Computed values

[r2SCAN] YGe2 (I4/mmm): formation energy = -0.45 eV/atom
[PBEsol] V2Ta (P-3m1): formation energy = 0.07 eV/atom
[HSE06+BSE] wolframite-type NbScO4 (P2/c): binding energy of the lowest direct exciton = 0.647 eV, energy of the lowest bright exciton = 4.646 eV, refractive index at 589 nm with excitons = 2.348
[r2SCAN+D3(BJ)] SrAlInSnO6 (R3): mean electron effective mass = 0.37 m_e
[PBEsol] Mn4Pd3Pt (I4/mmm), -1.2% uniaxial deformation along [100]: density of states within about 0.4 eV of the Fermi level = 0.565 states/eV per atom, highest zone-centre vibration of the computed cell = 250.8 cm⁻¹, largest spin moment on one atom = 3.638 μB, energy relative to the unstrained cell = 0.940 meV/atom, uniaxial stress, positive in tension = -1.782 GPa
[r2SCAN+rVV10] CdCrF6 (R-3): largest spin moment on one atom = 1.723 μB
[LAK] SnSi3 (Cmcm), (001) biaxial strain, ε = -1%: density of states within about 0.2 eV of the Fermi level = 0.069 states/eV per atom
[PBEsol] Mg2BaSi2 (I4/mmm): formation energy = -0.38 eV/atom
[r2SCAN] YCoAl5 (P4/mmm): formation energy = -0.47 eV/atom
[r2SCAN] Al2ZnNiSr (I4mm): volume = 19.2 Å³/atom
[PBEsol] LuBa2PO6 (Fm-3m): Poisson's ratio (Hill average) = 0.248, longitudinal speed of sound in a polycrystal = 6.321 km/s, transverse speed of sound in a polycrystal = 3.656 km/s, elastic Debye temperature = 521.4 K
[LDA] Ba4PI4Br (C2/m) (remark: doubtful: it includes the strain energy of another functional's geometry): formation energy = -2.04 eV/atom
[r2SCAN] Cd3HgSTe3 (Amm2): volume = 32.8 Å³/atom
[GFN1-xTB (tight binding)] delta-Ga2O3, at a pressure of 1.5 GPa: volume = 10.7 Å³/atom; vs measured: Ga2O3 (C2/m) at ambient pressure: volume = 10.44 Å³/atom (273 K, diffraction)
[N12] Ru4Nb5Hf3 (I4/mmm): density of states within about 0.4 eV of the Fermi level = 0.866 states/eV per atom, energy of mixing from Hf2Ru and Nb2Ru in the P4/mmm structure = 32.89 meV/atom
[HSE06] KLuO2 (R3m): computed smallest direct gap = 5.378 eV